Rb2AgSbTe4 (space group Fddd, No. 70) by r2SCAN+rVV10 => enthalpy of formation -0.55 eV/atom
ThCr2Si2-type BaRu2As2 (space group I4/mmm, No. 139) by r2SCAN+rVV10 => crystallographic density Dx 7.69 g/cm^3, cohesive energy (E_coh) 5.16 eV/atom, total DOS at the Fermi energy 0.329 per eV per atom
Cs5MnO4 (space group P-1, No. 2) by r2SCAN meta-GGA => V/N 28.7 Å³/atom
CsNiF4 (space group P-62m, No. 189) by r2SCAN+U => crystallographic density Dx 4.52 g/cm^3, decomposition energy (negative if stable) 59 meV/atom
LiFe3O5 (space group C2/m, No. 12) by r2SCAN+U (remark: the magnetic order is undecided) => magnetic moment 0.00 μ_B/atom
rhombohedral Ni3S2 by DFT (PBE) => crystallographic density Dx 5.91 g/cm^3, cohesive energy (E_coh) 4.45 eV/atom, total DOS at the Fermi energy 0.42 per eV per atom [experimental value: density 5.87 g/cm³ (heazlewoodite, calculated from X-ray cell), cohesive energy 4.3 eV per atom]
Ni2(PO4)F (space group I4_1/amd, No. 141) by r2SCAN+U => decomposition energy (negative if stable) -33 meV/atom
SrTh4O9 (space group I-4, No. 82) by r2SCAN meta-GGA => crystallographic density Dx 8.57 g/cm^3, decomposition energy (negative if stable) 77 meV/atom, cohesive energy (E_coh) 7.60 eV/atom
NaSe (space group P6_3/mmc, No. 194) by r2SCAN+rVV10 => V/N 24.7 Å³/atom
K2LiCoH6 (space group Fm-3m, No. 225) by DFT (PBEsol) => enthalpy of formation -0.27 eV/atom
ZrO2 (space group Imma, No. 74) by DFT (PBE) => V/N 24.0 Å³/atom [experimental value: ZrO2 (P21/c): volume 11.88 Å³/atom (diffraction)]
UFe2B6 (space group Immm, No. 71) by r2SCAN meta-GGA (remark: the magnetic order is undecided) => largest atom-resolved magnetic moment 1.81 μB, magnetization 0.00 T, abs((N_↑ − N_↓)/(N_↑ + N_↓)) at EF 0.0 %, FM stabilisation energy against the most favourable competing order -1 meV per magnetic atom
ideal beta-cristobalite BeF2 by HSE06 hybrid DFT => theoretical min. direct gap 9.92 eV, crystallographic density Dx 1.73 g/cm^3, decomposition energy (negative if stable) -1995 meV/atom [experimental value: BeF2 (amorphous, glass): density 1.99 g/cm³]
BaVS3 (space group Cmmm) by DFT (PBE) => magnetic moment 0.00 μ_B/atom
La2SnCl2 (space group P-3m1, No. 164) by DFT (PBE) => V/N 31.3 Å³/atom
SiPN3 (space group Cc, No. 9), compare: mixture by PBEsol against the same mixture => PBEsol energy relative to the mixture of competing phases 11 meV/atom
BeB2O4 (space group Cc, No. 9) by r2SCAN meta-GGA => shear modulus G 175 GPa, Young's modulus 424 GPa
Ti2W3C5 (space group P-6m2, No. 187), no spin by r2SCAN meta-GGA => crystallographic density Dx 11.56 g/cm^3, cohesive energy (E_coh) 7.66 eV/atom, total DOS at the Fermi energy 0.119 per eV per atom
LaIr2Ga3 (space group P6/mmm, No. 191) by r2SCAN meta-GGA => magnetic moment 0.00 μ_B/atom
ZnBe4Se5 (space group I-4, No. 82) by r2SCAN meta-GGA => V/N 18.2 Å³/atom
La2CBr2 (space group Ibam, No. 72) by DFT (PBE) => enthalpy of formation -1.22 eV/atom
TiNb3O6 (space group R-3) by DD-r2SCANH with spin-orbit coupling => difference between the lowest direct and fundamental band gaps (E_dir − Eg) in DD-r2SCANH 0.16 eV
Li2La2Ge3 (space group Cmcm) by r2SCAN meta-GGA => V/N 21.8 Å³/atom [experimental value: volume 21.55 Å³/atom (200 K, diffraction)]
VIBr (space group Pca2_1, No. 29) by r2SCAN meta-GGA => enthalpy of formation -0.97 eV/atom
GaMoO3 (space group R-3, No. 148) by r2SCAN+U => crystallographic density Dx 6.56 g/cm^3, decomposition energy (negative if stable) 17 meV/atom
Eu2MoO6 (space group I-42m) by r2SCAN meta-GGA => V/N 15.0 Å³/atom
GdCu2Ge2 (space group I4/mmm) by r2SCAN+rVV10 => largest atom-resolved magnetic moment 7.09 μB, magnetization 0.00 T, abs((N_↑ − N_↓)/(N_↑ + N_↓)) at EF 0.0 %, FM stabilisation energy against the most favourable competing order -5 meV per magnetic atom
D019 V3Sn (space group P63/mmc) by DFT (PBE) => enthalpy of formation -0.02 eV/atom [experimental value: V3Sn (cubic, Pm-3n): formation enthalpy -66.9 kJ/mol (298 K)]
NaMo6S8 (space group R-3, No. 148) by r2SCAN meta-GGA => V/N 18.6 Å³/atom
PtSeS (space group Pc, No. 7) by r2SCAN+rVV10 => theoretical VBM–CBM gap 1.43 eV
LiCl·6H2O (space group P-1, No. 2) by r2SCAN+D3 => enthalpy of formation -1.16 eV/atom
UO2Br (space group Cmcm) by r2SCAN+rVV10 => incompressibility 51 GPa